Computed values

Crystal	Symmetry	Case	measured	Functional	Remark	Result
Co4 Ir3	Immm	-	-	PBEsol+DMFT	-	highest long-lived on-site d-electron moment in the paramagnetic (PM) phase 0.477 μB; largest equal-time local magnetic moment of any d shell 1.562 μB; mass enhancement m*/m 1.604
PbCdSn2TeSe3	Pmm2	-	-	PBEsol	-	calculated bandgap 0.00 eV
Al2 Fe2 Ir2 Mn1 Ti1	P-4m2	ordered P-4m2 structure with 100% unlike-atom pairs	-	PBEsol	-	volume per atom 12.6 A^3/atom
Sc2NiSi4	Ibam	-	-	PBEsol	-	average DOS within approximately ±0.4 eV of the Fermi level 0.506 states/eV per atom
Bi2Te3-type In2Te3	R-3m	+0.75% uniaxial strain along [11-20]	unstrained In2Te3 (F-43m): volume 35.18 Å³/atom (diffraction)	rVV10	-	volume per atom 32.3 A^3/atom
Ag1 As2 Ca2 Hg1	P-6m2	-	-	HSE06	-	calculated bandgap 0.00 eV
calcium ferrite-type CaAl2O4	Pnma	at 8 GPa	-	PBEsol	-	calculated bandgap 4.83 eV
Ag4 Au1 Er1	F-43m	-	-	PBEsol	not the ground state	largest local spin magnetic moment μ_spin 2.458 μB